Crystal	Symmetry	System	measured	Functional	Remark	Result
Al1 B2	P6/mmm	-	-	DFT (PBEsol)	-	mean atomic volume 8 Å³/atom
KNa2SbSe3S	Cm	-	-	DFT (PBEsol)	-	bulk modulus 17 GPa
LaPt4Al3	R-3m	+2.25% biaxial strain in the (11-20) plane	-	r2SCAN meta-GGA	-	density of states N(E) averaged over approximately E_F ± 0.2 eV 0.249 states/eV per atom; E_strain 11.48 meV/atom; average in-plane normal stress (+ tensile, − compressive) 4.483 GPa
Al4 S1 Se3	Cm	-	-	HSE06+D3(BJ)	-	computed band gap 1.8 eV
Hf1 O2 Sc1	P6_3/mmc	cell parameters taken from ScHfN2	-	DFT (PBEsol)	-	density of states N(E) averaged over approximately E_F ± 0.2 eV 0.433 states/eV per atom
Y10PN	P2/m	+3% biaxial strain in the (001) plane, other dimensions held	-	HISS	-	density of states N(E) averaged over approximately E_F ± 0.4 eV 1.042 states/eV per atom; E_strain 21.70 meV/atom; average in-plane normal stress (+ tensile, − compressive) 3.615 GPa
Eu1 Ir2 Ti2	I4/mmm	-	-	HSE12s	-	density of states N(E) averaged over approximately E_F ± 0.2 eV 0.612 states/eV per atom; spin polarization P close to the Fermi level 41.67 %; maximum atom-resolved spin moment 7.008 μB
Cd1 Mn4 Se4 Te1	Cm	-	-	HISS	not the ground state	net spin moment 2.0 μB/atom
Au1 Ni1 Pt8	P4/m	-	-	DFT (PBEsol)	-	mean atomic volume 15 Å³/atom
Ca1 Cu4 Pd1	F-43m	-	-	OFR2	-	density of states N(E) averaged over approximately E_F ± 0.2 eV 0.261 states/eV per atom
Al5 Ga1 P5 Sb1	P3m1	-	-	r2SCAN meta-GGA	doubtful	lattice thermal conductivity κ_L along c at 300 K 13.17 W/m-K
alpha-PbO2-type SnO2	Pbcn	-	SnO2 (P42/mnm): volume = 11.92 Å³/atom (diffraction)	r2SCAN meta-GGA	-	mean atomic volume 12 Å³/atom
Sr2ZrTiO6	C2/m	+1.6% biaxial strain in the (001) plane, other dimensions held	-	r2SCAN meta-GGA	-	frequency of the lowest Γ-point optical mode (negative values denote imaginary frequencies) 39.33 1/cm; average high-frequency dielectric constant 4.857; n_avg (long-wavelength limit, mean over directions) 2.204
SrCa3S4	P4/mmm	-1.5% uniaxial strain along [110]	-	PET-OMat-S (machine-learned potential)	-	frequency of the lowest Γ-point optical mode (negative values denote imaginary frequencies) 73.49 1/cm
H1 Mg1 P1 Ra1	P3m1	cell parameters taken from RaMgAsH	-	HSE06 hybrid DFT	-	computed E_g (direct) 2.932 eV
Ge1 Pb3 Sn4	Pmm2	-	-	r2SCAN meta-GGA	without LO-TO splitting	ω_max(Γ) 195 1/cm
Mg3 Se2 Te3 Zn2	Imm2	cell parameters taken from Cd3Zn2Se2Te3	-	r2SCAN meta-GGA	-	computed band gap 2.1 eV
Cd1 Hg1 Te4 Zn2	R3m	-	-	HSE06 hybrid DFT	-	E_form -0.5 eV atom⁻¹
Cd2 K1 Rb1 S4 Sr1	Cm	-	-	SG4	doubtful	reciprocal of the direction-averaged inverse hole effective mass 1.023 m_e
Al2 Hg1 Se2 Te2	C2	-	-	HSE06 hybrid DFT	-	mean atomic volume 30 Å³/atom
Pb5S4Te	R-3m	+2% biaxial strain in the (11-20) plane	-	r2SCAN+rVV10	-	E_strain 6.817 meV/atom; average in-plane normal stress (+ tensile, − compressive) 1.920 GPa
B1 Pt1	P4/nmm	-	-	TM	-	computed band gap 0.0 eV
Al2 Mg3 O6	R3m	-	-	evGW0@r2SCAN	-	computed E_g (direct) 6.403 eV
F6 K1 Li1 Pt1	P312	-	-	SevenNet-0 (machine-learned potential)	without LO-TO splitting	ω_max(Γ) 564 1/cm